DFT results

Crystal & Space group & Case & lab value & Functional & Remark & Result \\
\hline
NaLiSnF6 & P312 & - & - & PET-MAD-S 1.6 (machine-learned potential) & - & K0 55 GPa \\
CaMg2Cd2 & I4/mmm & - & - & DFT (PBEsol) & - & theoretical band gap 0.00 eV \\
SrAsH & P21/m & +1.6% biaxial strain parallel to (010) & - & DFT (PBEsol) & - & strain energy per atom 2.186 meV/atom; average in-plane stress (tensile positive) 1.035 GPa \\
Be3HgS3Se & R3m & - & - & DFT (PBEsol) & - & C44 11.64 GPa \\
BeAg2GeTe3Se & P1 & +3% biaxial (001) strain at constant perpendicular cell length & - & PET-OMAD-S (machine-learned potential) & - & strain energy per atom 15.69 meV/atom; average in-plane stress (tensile positive) 2.950 GPa \\
silicon carbide (SiC) & Imm2 & at 8 GPa & SiC (R3m) at ambient pressure: volume 10.35 Å³/atom (diffraction) & DFT (PBEsol) & - & volume per atom 10.8 Å^3/atom \\
MgAl & Cmcm & - & - & HSE06 hybrid DFT & doubtful: it includes the strain energy of another functional's geometry & ΔHf 0.02 eV atom⁻¹ \\
Rb2CaThSe4 & P2/m & - & - & r2SCAN+rVV10 & doubtful & harmonic mean of the directional hole effective masses 1.186 mₑ \\
FrYTe2 & P63/mmc & - & - & MS1 & - & harmonic mean of the directional hole effective masses 0.477 mₑ \\
RbBrF2 & P63/mmc & - & - & DFT-LDA & without LO-TO splitting & highest Γ-point phonon frequency 528 cm-1 \\
B3NP2 & Imm2 & +1.5% strain applied along the [010] axis & - & PBEsol on HSE06 bands with spin–orbit coupling & - & orientation-averaged electron mobility at 300 K 338.4 cm²/Vs; electron mobility along the stress direction at 300 K 627.9 cm²/Vs; average electron mobility perpendicular to the stress at 300 K 193.7 cm²/Vs; 300 K mobility of holes in the loading direction 238.7 cm²/Vs \\
AcCuTeO6 & P312 & - & - & AM05 & - & volume per atom 13.9 Å^3/atom \\
CaAu2As2 & I4/mmm & - & - & DFT (PBEsol) & - & lowest zone-centre optic mode frequency (negative when imaginary) 41.07 cm-1 \\
V2ZnN & R-3m & - & - & HSE06 hybrid DFT & - & DOS near EF (about ±0.2 eV) 0.411 states/eV per atom; mean carrier speed at the Fermi energy 4.466 10⁵ m/s \\
cooperite (platinum monosulfide) & - & -1% strain applied along the [100] axis & unstrained PtS (tetragonal, B17, P42/mmc): optical gap 0.8 eV (polycrystal) & TASK & - & theoretical band gap 0.94 eV \\
ZrSi5C6 & R3 & on the lattice of TiSi5C6 & - & r2SCAN meta-GGA & without LO-TO splitting & highest Γ-point phonon frequency 949 cm-1 \\
CrNb2CN2 & Immm & +3% biaxial strain in the (010) plane, other dimensions held & - & r2SCAN meta-GGA & - & avg. NN distance rNN 2.167 Å; minimum first-shell coordination distance d_min of Nb 2.167 Å; longest Nb–X distance (X = first-shell neighbor) 2.400 Å \\
Ru3Zn & P4/mmm & - & - & SCAN+rVV10 & - & ΔHf 0.11 eV atom⁻¹ \\
AlB4P4Sb & I-4 & - & - & DFT (PBEsol) & without LO-TO splitting & highest Γ-point phonon frequency 730 cm-1 \\
Fe10SiGe & C2/m & - & - & SevenNet-l3i5 (machine-learned potential) & - & volume per atom 11.4 Å^3/atom \\
LiCa2AsO & P4/mmm & - & - & HSE06 hybrid DFT & - & theoretical minimum direct band gap 1.144 eV \\
AgHg2BS4 & I-4 & - & - & HSE06 hybrid DFT & - & electron band mass 0.15 mₑ \\
In6PAs5 & C222 & - & - & GFN1-xTB (tight binding) & - & Voigt–Reuss–Hill shear modulus 15.21 GPa; Young's modulus (Voigt–Reuss–Hill average) 41.77 GPa; ν_VRH 0.373; empirical-model Hv 2.297 GPa; polycrystalline longitudinal elastic wave velocity vl 3.711 km/s; aggregate shear-wave velocity VS 1.671 km/s \\
Na2HfCl2Br4 & C2/m & - & - & DFT (PBEsol) & - & static εr 8.2 \\
Au4O3 & I41/amd & - & - & MACE-MPA-0 (machine-learned potential) & without LO-TO splitting & highest Γ-point phonon frequency 538 cm-1 \\
KPH2 & Imm2 & - & - & DD-RSH-CAM & - & theoretical band gap 4.12 eV \\
Ba3GeO & Pm-3m & - & - & DFT (PBEsol) & - & polycrystalline longitudinal elastic wave velocity vl 3.750 km/s; aggregate shear-wave velocity VS 2.200 km/s; Debye temperature from elastic constants 234.1 K \\
AgHg2InSeS3 & Cm & - & - & HSE06 hybrid DFT & doubtful: it includes the strain energy of another functional's geometry & mixing energy relative to AgHg2InS4 and AgHg2InSe4 in the Cm structure 3.320 meV/atom \\
CdI2-type tin(IV) selenide & - & - & smallest direct gap 1.62 eV (CdI2 type (C6), direct transition, optical absorption) & TASK & - & theoretical minimum direct band gap 1.904 eV \\
AgAlTe2 & I-42d & +1.6% biaxial strain in the (110) plane & - & DFT (PBEsol) & - & strain energy per atom 3.794 meV/atom; average in-plane stress (tensile positive) 1.267 GPa \\
scheelite-type CaMoO4 & I41/a & +1% biaxial strain in the (110) plane & unstrained CaMoO4 (tetragonal scheelite, I41/a): band gap 3.79 eV (powder, UV-vis diffuse reflectance) & r2SCANh & - & theoretical band gap 4.80 eV \\
SrCaCdS3 & C2/c & - & - & MACE-MPA-0+D3(BJ) (machine-learned potential) & without LO-TO splitting & highest Γ-point phonon frequency 276 cm-1 \\